According to GFN1-xTB (tight binding), GeSi$_{2}$ (space group P$\bar{3}$m1, no. 164) (-1.5% biaxial strain in the (0001) plane) has an atomic volume of 22.3 Å³/atom.

At the MACE-MPA-0 (machine-learned potential) level, Y$_{2}$HfO$_{3}$ (space group I4/mmm, no. 139) (remark: without LO-TO splitting) shows a maximum zone-center phonon frequency (no LO-TO splitting) of 327 cm-1.

According to vdW-DF-C09, CuAl2-type iron distannide (remark: not the ground state) has a DOS near E$_{F}$ (about ±0.4 eV) of 0.674 states/eV per atom, a spin polarization ratio near the Fermi energy of -29.42 % and a maximum spin magnetic moment on a single atom of 1.904 μB. Measurements on it find an ordered moment of 1.7 μB (for Fe, 5 K, magnetic structure in MAGNDATA).

At the PET-OMat-S (machine-learned potential) level, Cu$_{2}$Al$_{3}$ (space group P$\bar{3}$m1, no. 164) (on the lattice of Ru2Al3) shows a lowest q = 0 optical phonon frequency ν$_{opt}$ (minus sign if imaginary) of 97.89 cm-1.

According to PET-OMat-S (machine-learned potential), Fe$_{6}$Al$_{3}$VSi$_{2}$ (space group Cmmm, no. 65) (+1.6% uniaxial strain along [001]) has an atomic volume of 11.3 Å³/atom.

At the GGA-PBEsol level, Al$_{3}$N$_{2}$P (space group Imm2, no. 44) (-1.6% biaxial strain in the (001) plane) (remark: without LO-TO splitting) shows a maximum zone-center phonon frequency (no LO-TO splitting) of 660 cm-1.

According to GGA-PBEsol, LaHfNbO$_{6}$ (space group P$\bar{3}$1c, no. 163) (-0.5% biaxial strain in the (0001) plane) has an atomic volume of 14.0 Å³/atom.

According to GGA-PBEsol, FeSi-type ruthenium monosilicide (-3% biaxial strain in the (111) plane, other dimensions held) has an energy relative to the unstrained structure of 44.51 meV per atom and a mean in-plane stress σ$_{∥}$ (positive = tensile) of -19.82 GPa.

According to HSE06 hybrid DFT, Bi12SnO20 (space group I23) (-3.6% uniaxial strain along [111], other dimensions held) has a calculated electronic band gap of 3.51 eV. As measured, unstrained Bi12SnO20 (I23) has a band gap of 2.86 eV (powder, 295 K, diffuse reflectance).

According to OFR2, WC-type zirconium monosulfide has an atomic volume of 17.6 Å³/atom. Measurements on ZrS (P4/nmm) find a volume of 19.88 Å³/atom (diffraction).

According to HSE06 hybrid DFT, Cu$_{2}$CdSnTeS$_{3}$ (space group Cm, no. 8) (remark: doubtful: it includes the strain energy of another functional's geometry) has a mixing energy relative to Cu$_{2}$CdSnTe$_{4}$ and Cu$_{2}$CdSnS$_{4}$ in the I$\bar{4}$2m structure of 27.82 meV per atom.

According to mBEEF, strontium orthogermanate (space group Ama2, no. 40) has a ΔE$_{f}$ of -2.75 eV atom⁻¹.

According to DD-r²SCANH, ZnGa2Te4 (space group P-42m) has a calculated electronic band gap of 1.53 eV. In experiments on ZnGa2Te4 (defect chalcopyrite, I-4), the band gap is 1.35 eV (298 K, structure uncertain).

According to PBEsol+DMFT, HfZrCrN$_{3}$ (space group C2, no. 5) has a calculated electronic band gap of 0.00 eV.

At the PET-OMAD-S (machine-learned potential) level, wurtzite mercuric sulfide shows a ΔE$_{f}$ of -0.19 eV atom⁻¹. Experimentally, HgS (α (cinnabar), P3121) has a formation enthalpy of -0.302 eV/atom (298 K).

According to GGA-PBEsol, Nb$_{3}$Mo$_{5}$ (space group C2, no. 5) (remark: without LO-TO splitting) has a maximum zone-center phonon frequency (no LO-TO splitting) of 263 cm-1.

According to r2SCAN meta-GGA, In$_{2}$Ga$_{2}$AlSb$_{5}$ (space group Imm2, no. 44) has a ΔE$_{f}$ of -0.23 eV atom⁻¹.

At the HSE06 hybrid DFT level, CdZn$_{2}$S$_{2}$Se (space group I$\bar{4}$m2, no. 119) shows a calculated min. direct gap of 2.445 eV.

At the r²SCAN+rVV10 level, Ca$_{2}$Li$_{2}$SeTeF$_{2}$ (space group P4mm, no. 99) (remark: doubtful) shows a hole effective mass m$_{h}$* harmonically averaged over directions of 0.611 m₀.

At the PBE0 level, MgVI$_{4}$ (space group R$\bar{3}$m, no. 166) (+3.6% uniaxial strain along [11-20], other dimensions held) shows a net magnetization of 0.50 Bohr magnetons per atom.

At the PET-OMAD-S (machine-learned potential) level, Ti$_{2}$GaN (space group R3m, no. 160) (remark: without LO-TO splitting) shows a maximum zone-center phonon frequency (no LO-TO splitting) of 611 cm-1.

According to SevenNet-0 (machine-learned potential), In4P3N (space group Cm) has a lowest q = 0 optical phonon frequency ν$_{opt}$ (minus sign if imaginary) of 53.84 cm-1.

According to PET-MAD-S 1.6 (machine-learned potential), Li$_{2}$MgCdBiSb (space group Pmm2, no. 25) (+5.4% shear strain between [001] and [100]) (remark: without LO-TO splitting) has a maximum zone-center phonon frequency (no LO-TO splitting) of 312 cm-1.

According to HISS, YTiAl4 (space group F-43m) (remark: without LO-TO splitting) has a maximum zone-center phonon frequency (no LO-TO splitting) of 479 cm-1.

According to GGA-PBEsol, Ba$_{2}$ZnCuP$_{2}$ (space group P$\bar{6}$m2, no. 187) has an atomic volume of 23.1 Å³/atom.

At the optB88-vdW level, STe$_{2}$ (space group Fmmm, no. 69) shows a bulk modulus B$_{0}$ of 47 GPa.

At the HSE06 hybrid DFT level, Ta$_{4}$N$_{2}$PAs (space group P$\bar{6}$m2, no. 187) (on the lattice of V4N2PAs) shows a calculated electronic band gap of 0.00 eV.

At the GGA-PBEsol level, Zn$_{3}$Al (space group C2/m, no. 12) (+2% biaxial strain in the (010) plane) shows a DOS near E$_{F}$ (about ±0.2 eV) of 0.299 states/eV per atom.

At the DFT-LDA level, Li$_{2}$ZrGeN$_{2}$O$_{2}$ (space group Pmm2, no. 25) (remark: doubtful) shows a direction-averaged optical dielectric constant of 6.676 and a n$_{∞}$ (orientational average) of 2.584.

At the PBEsol+DMFT level, HfTiMoCo (space group P4mm, no. 99) (on the lattice of HfTiMoPt) shows a calculated electronic band gap of 0.00 eV.

According to MS0, Rb$_{3}$AgBr$_{2}$ (space group I4/mmm, no. 139) has a CBM effective mass of 0.49 m₀.

According to HSE06 hybrid DFT, Ba$_{2}$Y$_{2}$LiAg$_{3}$ (space group I4mm, no. 107) (-1.5% uniaxial strain along [001]) has a DOS near E$_{F}$ (about ±0.2 eV) of 0.749 states/eV per atom, an energy relative to the unstrained structure of 0.978 meV per atom and a stress along the uniaxial loading direction (positive for tension) of -0.801 GPa.